DFT results

Mo2SSe3 [P3m1] by r2SCAN+D3(BJ) => volume 19.8 Å³ per atom
Ru4Ta3Ti [Cmmm] by GGA-PBE => volume 15.6 Å³ per atom
AgTa3 [Pm-3n] by PET-OMat-S (machine-learned potential) => volume 18.0 Å³ per atom
SrBi2O6 [P-31m], +1.5% uniaxial strain along [0001] by BLYP => volume 18.0 Å³ per atom [experiment: unstrained SrBi2O6 (P-31m): volume 15.77 Å³/atom (diffraction)]
In5N2As3 [C2], under biaxial strain of -0.5% in the (001) plane by DFT-LDA => volume 21.7 Å³ per atom
zinc-blende GaAs [F-43m] by PET-OMat-S (machine-learned potential) => volume 23.8 Å³ per atom [experiment: volume 22.59 Å³/atom (diffraction)]
Pb2MgS2Se [P3m1] by PET-OMAD-S (machine-learned potential) => volume 23.8 Å³ per atom
InZnScO4 [R3m], under biaxial strain of +1.5% in the (0001) plane by PET-OMat-S (machine-learned potential) => volume 13.3 Å³ per atom
Tl2SiF6 [Fm-3m] by SevenNet-0 (machine-learned potential) => volume 18.0 Å³ per atom
Ti2LaKO6 [P4/mmm] by PET-MAD-S 1.6 (machine-learned potential) => volume 11.9 Å³ per atom
Bi2TiAlO6 [P4/mmm] by vdW-DF-cx => volume 11.5 Å³ per atom
ZnHgCdSe3 [Imm2] by GGA-PBEsol => volume 26.4 Å³ per atom
Ga6PAs5 [P3m1] by GFN1-xTB (tight binding) => volume 23.7 Å³ per atom
Ni2Pt2IrSi4 [P3m1] by RPBE => volume 15.4 Å³ per atom
SiO2 [I41/amd] by SCAN => volume 8.5 Å³ per atom [experiment: SiO2 (P3221): volume 12.56 Å³/atom (298 K, diffraction)]
TiHfZrSr3O9 [Amm2] by r²SCAN => volume 13.4 Å³ per atom
α-Ga2O3 [R-3c], at 2 GPa by SevenNet-l3i5 (machine-learned potential) => volume 10.0 Å³ per atom [experiment: Ga2O3 (C2/m) at ambient pressure: volume 10.44 Å³/atom (273 K, diffraction)]
Zn4Cd2S3Te3 [Cm], under biaxial strain of +3% in the (001) plane by MACE-MPA-0 (machine-learned potential) => volume 27.4 Å³ per atom
PbSi3C2Ge2 [Cmm2] by GGA-PBE => volume 17.4 Å³ per atom
HgNa2I4 [I-4] by r²SCAN => volume 43.9 Å³ per atom
Al2PSb [R3m], at p = 8 GPa by DFT-LDA => volume 21.8 Å³ per atom
cubic perovskite MgKF3 [Pm-3m], under biaxial strain of +3.6% in the (001) plane by GGA-PBE => volume 13.9 Å³ per atom [experiment: unstrained MgKF3 (Pm-3m): volume 12.70 Å³/atom (diffraction)]
InLiTe [Pnma] by PET-OMat-S (machine-learned potential) => volume 27.9 Å³ per atom
2H-SnS2 [P-3m1] by PBE+D3(BJ) => volume 22.5 Å³ per atom